DFT results

With PBEsol, we obtain for AgAuO2 (space group P-3m1) a volume per atom of 13.4 Å3/atom. With PBE+D3(BJ), we obtain for BaSrF4 (space group P4/mmm) a volume per atom of 18.6 Å3/atom. With PBE, we obtain for ordered CdS0.5Se0.5 (space group R3m, No. 160) (at 3 GPa) a volume per atom of 26.4 Å3/atom. Calculations on γ-HMnO2 (space group P21/c) (at 16 GPa) with r2SCAN yield a volume per atom of 7.6 Å3/atom. As measured, HMnO2 (P21/c) at ambient pressure has a volume of 8.45 Å³/atom (diffraction). Calculations on Cd2SeTe (space group P4/mmm) with MACE-MPA-0 (machine-learned potential) yield a volume per atom of 26.4 Å3/atom. Calculations on tetragonal NbRu (+1.2% [110] uniaxial strain) with PET-OMat-S (machine-learned potential) yield a volume per atom of 16.1 Å3/atom. Measurements on unstrained NbRu (P4/mmm) find a volume of 15.21 Å³/atom (diffraction). Calculations on SrGaAl2Si (space group P-3m1, No. 164) (+1% [1-100] uniaxial strain) with PBE yield a volume per atom of 23.6 Å3/atom. With PBEsol, we obtain for MnP-type FeAs (space group Pnma, No. 62) a volume per atom of 13.2 Å3/atom. Experimentally, it has a volume of 13.81 Å³/atom (diffraction). With PET-MAD-S 1.6 (machine-learned potential), we obtain for ordered Na0.5Li0.5BO2 (space group I-4, No. 82) (at 1.5 GPa) a volume per atom of 7.8 Å3/atom. With PET-OMat-S (machine-learned potential), we obtain for TbCo2Ni3 (space group Cmmm, No. 65) (-1% equibiaxial strain in (100)) a volume per atom of 13.4 Å3/atom. Calculations on Ti2Si3C5 (space group R3m, No. 160) (-1.5% equibiaxial strain in (0001)) with MACE-MPA-0 (machine-learned potential) yield a volume per atom of 11.4 Å3/atom. With PBEsol, we obtain for InGa3Al2N6 (space group Cm, No. 8) (-3% equibiaxial strain in (010)) a volume per atom of 11.2 Å3/atom. With PBE+D3(BJ), we obtain for TlGaSeTe (space group P-6m2) (-0.75% uniaxial strain along [1-100]) a volume per atom of 29.8 Å3/atom. Calculations on GaNbC2 (space group R3m, No. 160) with r²SCAN+rVV10 yield a volume per atom of 13.4 Å3/atom. With PBE, we obtain for CoGaSn2 (space group Cmce) a volume per atom of 19.8 Å3/atom. With PBE, we obtain for Ga2AlNAs2 (space group P3m1, No. 156) (+0.75% equibiaxial strain in (0001)) a volume per atom of 19.6 Å3/atom.